La2GeCl2 (R-3m), +2.4% biaxial strain in the (0001) plane
functional: HSE06+D3
relative change in the (0001) interplanar spacing: -2.079 %

V7Ru (I4/mmm)
functional: r²SCAN
volume per atom: 13.2 Å³/atom

Ni5Al (P4/mmm)
functional: PBEsol+DMFT
largest persistent d-electron local moment in the paramagnet: 0.362 μ_B
max. instantaneous d moment: 1.041 μ_B
QP mass enhancement: 2.156

MgCd3ZnS3Se2 (Cm), Cm order with 37% unlike pairs
functional: HISS
theoretical band gap: 2.69 eV

Ba3SrTaNbO9 (P3m1)
functional: HSE06
theoretical direct band gap: 4.798 eV

Pd3S (Cmcm), +3% uniaxial strain along [100], other dimensions held
functional: PBEsol
DOS near EF (about ±0.2 eV): 0.425 states/eV per atom
energy difference ΔE with respect to the unstrained lattice: 10.16 meV per atom
stress along the uniaxial loading direction (positive for tension): 6.727 GPa

V2AgO6 (P-1)
functional: TM
magnetic moment per atom: 0.11 μB/atom

In6AlPSb6 (Imm2)
functional: SevenNet-0 (machine-learned potential)
volume per atom: 33.9 Å³/atom

Ca2HfSe4 (I4/mmm)
functional: PBEsol
volume per atom: 27.1 Å³/atom

Fe3Co3Pt2Ni2 (Pm)
functional: r²SCAN
remark: doubtful: it includes the strain energy of another functional's geometry
E_form: -0.13 eV atom⁻¹

C46H54Si2 (P-1), at 2 GPa
functional: HSE06+D3(BJ)
wavenumber of the lowest-lying optical phonon at the Brillouin zone centre (negative if imaginary): 35.66 cm^-1

C12H8AuN5O3 (C2), -1.5% biaxial strain in the (001) plane
functional: rVV10
volume per atom: 11.1 Å³/atom

Mn2NiO8 (P-3), spins parallel
functional: LDA+U
remark: doubtful: the cell isn't fully relaxed
magnetic moment per atom: 0.18 μB/atom

BaCu2TiS4 (I222), at 3 GPa
functional: evGW@r²SCAN
theoretical direct band gap: 1.934 eV

Ag2SnBi (P3m1)
functional: PBEsol
DOS near EF (about ±0.4 eV): 0.400 states/eV per atom

thiogallate-type CdAl2Se4, -0.8% biaxial strain in the (001) plane
functional: PBEsol
theoretical band gap: 2.04 eV
measured: unstrained CdAl2Se4 (I-4): band gap = 3.08 eV (13 K, optical energy gap)